With SOGGA, we obtain for tetragonal BaSnN2 (space group I-42d, tetragonal) a static dielectric constant of 19. Calculations on monoclinic Cu2Al2SO3 (space group Pm, monoclinic) with DFT (r2SCAN) (remark: doubtful) yield a static dielectric constant of 14. Calculations on MgSe (space group P42/mnm) (+1.6% biaxial strain in the (100) plane, other dimensions held) with PBEsol+D4 yield a static dielectric constant of 7. With DFT (r2SCAN), we obtain for alpha-quartz germania (+3% (0001) biaxial strain, out-of-plane dimension fixed) a static dielectric constant of 6. In the lab, unstrained GeO2 (P42/mnm) shows a static permittivity of 14.5 (single crystal, in the basal plane, infrared reflectance). With DFT (PBEsol), we obtain for monoclinic La3Tl3S3TeSe2 (space group Cm, monoclinic) (under +1.8% shear between [100] and [010]) a static dielectric constant of 21. Calculations on tetragonal CaHfV2O8 (space group I-4m2, tetragonal) with DFT (PBEsol) yield a static dielectric constant of 15. With DFT (PBEsol), we obtain for rhombohedral ScNaTe2 (space group R3m, rhombohedral) (remark: doubtful) a static dielectric constant of 17. Calculations on monoclinic Li3PTeSe3 (space group Cm, monoclinic) (+1.5% isotropic strain within the (100) plane) with DFT (PBEsol) yield a static dielectric constant of 10. With DFT-LDA, we obtain for tetragonal LiBaOH (space group P4/nmm, tetragonal) a static dielectric constant of 20. Calculations on cubic Ra2ZrSnO6 (space group Fm-3m, cubic) (-1% isotropic strain within the (001) plane) with DFT (r2SCAN) yield a static dielectric constant of 21. Calculations on zinc silicate-II (pressurized to 9 GPa) with DFT (r2SCAN) yield a static dielectric constant of 11. In the lab, Zn2SiO4 (willemite, R-3) at ambient pressure shows a static permittivity of 6.5 (ceramic, microwave frequency, up to 97% dense). With DFT (r2SCAN), we obtain for tetragonal barium molybdate (+2.4% strain along the [100] axis, no transverse cell relaxation) a static dielectric constant of 10. As measured, unstrained BaMoO4 (I41/a) has a static permittivity of 9.3 (ceramic, microwave frequency). With DFT (PBEsol), we obtain for RbK4AgSb2 (space group R-3m) (remark: doubtful) a static dielectric constant of 14. With DFT (r2SCAN), we obtain for triclinic LiLa2TaS4O2 (space group P1, triclinic) a static dielectric constant of 24. Calculations on monoclinic ordered Cd0.25Mg0.75Se0.5S0.25Te0.25 (space group Cm, monoclinic) with DFT (PBEsol) yield a static dielectric constant of 8. With DFT (r2SCAN), we obtain for tetragonal KAlSiO4 (space group I-4, tetragonal) (+3.6% isotropic strain within the (110) plane) a static dielectric constant of 6. Calculations on Rb4SSe (space group P4/mmm) (-0.5% biaxial strain in the (001) plane) with DFT (r2SCAN) yield a static dielectric constant of 6. With DFT (r2SCAN), we obtain for rhombohedral LaCoH6 (space group R-3m, rhombohedral) (-1% isotropic strain within the (0001) plane) a static dielectric constant of 24. Calculations on monoclinic Y4S2TeSeH4 (space group C2/m, monoclinic) (using the La4S2TeSeH4 cell parameters) with DFT (PBEsol) yield a static dielectric constant of 28. With DFT (r2SCAN), we obtain for tetragonal scheelite lutetium niobate a static dielectric constant of 20. In experiments on LuNbO4 (C2/c), the static permittivity is 17.4 (ceramic, microwave frequency (GHz)). Calculations on monoclinic Ca2Hf3O8 (space group C2/m, monoclinic) (under +2.25% shear between [100] and [010]) with DFT (PBEsol) yield a static dielectric constant of 16. With DFT (PBEsol), we obtain for orthorhombic MgGe2O5 (space group Cmcm, orthorhombic) a static dielectric constant of 12. With DFT (r2SCAN), we obtain for triclinic ZnC4H4SeS3 (space group P1, triclinic) a static dielectric constant of 5. Calculations on rhombohedral LiNCO (space group R-3, rhombohedral) with DFT (r2SCAN) yield a static dielectric constant of 7.